Formula, Space group, System, Theory, Result, experimental value
wurtzite magnesium telluride, P63mc, "Sb at the Te position (SbTe), site fraction 1/18", HSEsol, calculated max. energy gap near EF 2.107 eV; calculated E_LUMO − E_HOMO 0.556 eV; net magnetic moment of the simulation cell (spin only) 1 μB; largest local magnetic moment (spin contribution) 0.289 μB, "undoped MgTe (β, wurtzite, P63mc): band gap 3.49 eV (direct)"
SnGe7Si4, P3m1, "neutral Si-on-Ge antisite (SiGe) (site 4 of 7), calculated in a cell of 48 atoms", PBE0, calculated max. energy gap near EF 0.895 eV; calculated E_LUMO − E_HOMO 0.895 eV, -
m-zirconia, -, "S at the O position (SO) (4-fold site), site fraction 1/16", PBEsol, calculated max. energy gap near EF 3.140 eV; calculated E_LUMO − E_HOMO 3.140 eV, "undoped ZrO2 (monoclinic, P21/c): band gap 5.83 eV (direct)"
wurtzite silicon carbide, -, "neutral Si monovacancy (VSi), calculated in a cell of 36 atoms", PBEsol, calculated max. energy gap near EF 1.550 eV; calculated E_LUMO − E_HOMO 0.000 eV, "undoped SiC (2H, P63mc): band gap 3.2 eV"
AlIn3P4, P-42m, "Se at the P position (SeP), 25% Se doping, -2.4% biaxial strain in the (001) plane", PBE, calculated max. energy gap near EF 0.513 eV; calculated E_LUMO − E_HOMO 0.000 eV, "AlIn3P4 (alloy, P63mc): band gap 2.05 eV (nanostructure, 300 K, cathodoluminescence)"
GaAlIn4N6, Cm, -, HSE06, calculated max. energy gap near EF 1.368 eV; calculated E_LUMO − E_HOMO 1.368 eV, -
Ge4Si, P-1, -, B3LYP, calculated max. energy gap near EF 1.335 eV; calculated E_LUMO − E_HOMO 1.335 eV, "Ge0.8Si0.2 (diamond, random alloy, Fd-3m): band gap 0.85 eV (300 K)"
K2As2SnS6, P-3, "Cd substituting for As, 1 in 6", PW91, calculated max. energy gap near EF 1.422 eV; calculated E_LUMO − E_HOMO 0.000 eV, "undoped K2As2SnS6 (P-3): band gap 1.89 eV (powder, diffuse reflectance)"